Na3BiO4 (No. 13) by HSE06 → calculated Eg^dir 2.76 eV, calculated band gap including spin-orbit coupling 2.65 eV; vs lab value: band gap 2.61 eV (monoclinic, powder)